According to PBE+D3, trigonal Al2InSb3 [P3m1] has a calculated energy gap of 0.58 eV. At the WC+SOC level, HfO2 [P42/nmc] shows a calculated energy gap of 4.55 eV. Experiment gives HfO2 (phase not stated) a band gap of 6.0 eV. At the DFT (PBEsol) level, monoclinic MoZrO4 [P2_1] (+4.5% [001] uniaxial strain) shows a calculated energy gap of 0.00 eV. At the DFT (LDA) level, NiAl4 [C2/m] (at 10 GPa) shows a calculated energy gap of 0.00 eV. According to DFT (LDA), monoclinic WP2 [C2/m] (+2.4% [001] uniaxial strain) has a calculated energy gap of 0.00 eV. In the lab, unstrained WP2 (Cmc21) shows a band gap of 0 eV (a metal, no gap). At the PBE0@PBE level, monoclinic KH2PO3S [Cm] (+1% (010) biaxial strain, out-of-plane dimension fixed) shows a calculated energy gap of 6.69 eV. According to DFT (LDA), CdSn5S6 [Pm] (-1.5% biaxial strain in the (010) plane) has a calculated energy gap of 0.58 eV. According to B3LYP, monoclinic SnSi2Ge3 [Cm] (ordered, space group Imm2) has a calculated energy gap of 1.22 eV. According to PBE+D3(BJ), diamond cubic Sn (-0.5% isotropic strain within the (001) plane) has a calculated energy gap of 0.00 eV. In the lab, unstrained Sn (α (gray tin), Fd-3m) shows a band gap of 0.0 eV (zero-gap). At the DFT (PBEsol) level, orthorhombic Ti2WHfO8 [Cmmm] (-2% [100] uniaxial strain) shows a calculated energy gap of 0.00 eV. At the GW (G0W0 from PBE) level, B6N5As [R32] shows a calculated energy gap of 2.55 eV. According to optB88-vdW, BiSbSeTe2 [Cm] (+1% biaxial strain in the (001) plane) has a calculated energy gap of 0.26 eV. At the PBE0 level, wurtzite AlAs (-1% isotropic strain within the (10-10) plane) shows a calculated energy gap of 2.96 eV. Experiment gives unstrained AlAs (F-43m) a band gap of 2.15 eV (300 K). At the r2SCAN+rVV10 level, trigonal ScGe2SbTe5 [P3m1] (-0.5% [11-20] uniaxial strain) shows a calculated energy gap of 0.34 eV. According to PBE0, tetragonal SnAg2Cl6 [P4/mnc] has a calculated energy gap of 3.35 eV. According to DFT (PBE), Cu2Ni3Sn2 [Cm] (+2.4% biaxial strain in the (100) plane) has a calculated energy gap of 0.00 eV. At the revTPSS level, monoclinic Te [C2/m] shows a calculated energy gap of 0.00 eV. Experimentally, Te (hexagonal, P3121) has a band gap of 0.33 eV. According to DFT (PBE), cubic SnAu2Cd [F-43m] (constrained to the CdZn2Sn lattice) has a calculated energy gap of 0.00 eV. At the HSE06@PBE level, rhombohedral NbTaLiAgO6 [R3] shows a calculated energy gap of 4.27 eV. According to LAK, orthorhombic Nb5Hf3C2N6 [Amm2] (+1% isotropic strain within the (001) plane) has a calculated energy gap of 0.00 eV. According to r2SCAN+rVV10, WSTe [P-3m1] has a calculated energy gap of 0.32 eV. According to GW (G0W0 from PBEsol), orthorhombic CaSr3Se4 [Cmmm] (-2.4% isotropic strain within the (001) plane) has a calculated energy gap of 3.38 eV. At the DFT (LDA) level, Mg3Zn2O5 [R-3m] (-3% biaxial strain in the (0001) plane) shows a calculated energy gap of 2.19 eV. According to optB86b-vdW, orthorhombic MoTiP [Pmn2_1] has a calculated energy gap of 0.00 eV. According to optB88-vdW, Fe4STe3 [Pmm2] (+2% biaxial strain in the (100) plane, other dimensions held) (remark: doubtful) has a calculated energy gap of 0.00 eV. At the hybrid DFT (HSE06) level, moissanite-6H (SiC) (initially P63mc, polymorph 2) shows a calculated energy gap of 2.97 eV. In the lab, SiC (P63mc) shows a band gap of 2.86 eV (6H, 298 K, indirect). According to DFT (r2SCAN), orthorhombic MoTi [Cmmm] (under uniaxial strain of -2.4% in the [010] direction, other dimensions fixed) has a calculated energy gap of 0.00 eV. At the PBE0 level, Cu4Cl3Br [P3m1] shows a calculated energy gap of 2.29 eV. At the DFT (PBEsol) level, NaLiTaNbO6 [R3] shows a calculated energy gap of 3.14 eV. At the HSE06@PBE level, hexagonal ZnO [P6_3/mmc] shows a calculated energy gap of 2.39 eV. When ZnO (wurtzite, P63mc) is measured, the band gap is 3.37 eV. At the rev-vdW-DF2 level, hexagonal Pb2MoHfS4 [P-6m2] shows a calculated energy gap of 0.00 eV. At the DFT (PBE) level, tetragonal VZrBa2O6 [P4/mmm] shows a calculated energy gap of 0.00 eV.